{"formula": "ordered Cd0.5Hg0.5S0.5Te0.5", "sg": "Pmm2", "xc": "PET-MAD-S 1.6 (machine-learned potential)", "volume [Å³/atom]": 30}
{"formula": "Zn3Sb2", "sg": "Pn-3m", "case": "at 1.5 gigapascals", "xc": "PBEsol", "volume [Å³/atom]": 24}
{"formula": "chalcopyrite ZnGeP2", "case": "+0.5% uniaxial deformation along [001]", "xc": "optB88-vdW", "volume [Å³/atom]": 21, "observed": "unstrained ZnGeP2 (I-42d): volume = 20.05 Å³/atom (diffraction)"}
{"formula": "NiAs2O6", "sg": "P-31m", "xc": "r2SCAN+rVV10", "volume [Å³/atom]": 10}
{"formula": "Fe3SSe2", "sg": "P-6m2", "case": "-0.8% uniaxial strain along [1-100]", "xc": "PBE", "volume [Å³/atom]": 15}
{"formula": "AuCuBrI", "sg": "Pmm2", "xc": "PBEsol", "volume [Å³/atom]": 27}
{"formula": "InI", "sg": "Pm-3m", "xc": "PET-MAD-S 1.6 (machine-learned potential)", "volume [Å³/atom]": 38, "observed": "InI (Cmcm): volume = 37.35 Å³/atom (diffraction)"}
{"formula": "Al10MoNb", "sg": "R-3", "case": "-2% uniaxial deformation along [0001]", "xc": "PET-OMat-S (machine-learned potential)", "volume [Å³/atom]": 16}
{"formula": "AlYBi2O6", "sg": "P4/mmm", "xc": "CHGNet 0.3.0 (machine-learned potential)", "volume [Å³/atom]": 14}
{"formula": "AlB2N3", "sg": "R-3c", "xc": "rev-vdW-DF2", "volume [Å³/atom]": 10}
{"formula": "HfCO4", "sg": "Cc", "xc": "PBE", "volume [Å³/atom]": 15}
{"formula": "cubic Cs3Sb", "case": "(110)-plane biaxial strain: +1.6%", "xc": "PBE", "volume [Å³/atom]": 52}
{"formula": "ordered In0.4Ga0.4Al0.2Sb", "sg": "R3m", "xc": "MACE-MPA-0+D3(BJ) (machine-learned potential)", "volume [Å³/atom]": 31}
{"formula": "TaHfB2", "sg": "P4/mmm", "xc": "WC", "volume [Å³/atom]": 13}
{"formula": "HfAl2PbO6", "sg": "Imm2", "case": "(010)-plane biaxial strain: -2%", "xc": "PBE", "volume [Å³/atom]": 11}
{"formula": "La2Au4AgPb", "sg": "R-3m", "case": "-3% biaxial strain in the (10-10) plane", "xc": "PBE", "volume [Å³/atom]": 24}
{"formula": "rock salt LaSe", "xc": "PBEsol", "volume [Å³/atom]": 27, "observed": "volume = 27.82 Å³/atom (diffraction)"}
{"formula": "pyrite-type GeO2", "case": "at 3 gigapascals", "xc": "PET-OMat-S (machine-learned potential)", "volume [Å³/atom]": 9, "observed": "GeO2 (P42/mnm) at ambient pressure: volume = 9.22 Å³/atom (diffraction)"}
{"formula": "Cd2B2O5", "sg": "P-1", "xc": "PBE", "volume [Å³/atom]": 12, "observed": "volume = 11.68 Å³/atom (293 K, diffraction)"}
{"formula": "AlGaScN3", "sg": "Cc", "xc": "SevenNet-0+D3(BJ) (machine-learned potential)", "volume [Å³/atom]": 12}
{"formula": "Pb4SSeTe2", "sg": "P2/m", "xc": "GFN1-xTB (tight binding)", "volume [Å³/atom]": 27}
{"formula": "Cr2InAgO8", "sg": "I-4", "case": "(001)-plane biaxial strain: +0.8%", "xc": "PET-OMAD-S (machine-learned potential)", "volume [Å³/atom]": 11}
{"formula": "rock-salt SiC", "sg": "Fm-3m", "xc": "non-SCC DFTB (tight binding)", "volume [Å³/atom]": 11, "observed": "SiC (51-layer polytype, R3m): volume = 10.34 Å³/atom (diffraction)"}
{"formula": "Pt2TaSi", "sg": "Pmc21", "case": "-0.75% uniaxial strain along [001]", "xc": "PET-OMAD-S (machine-learned potential)", "volume [Å³/atom]": 15}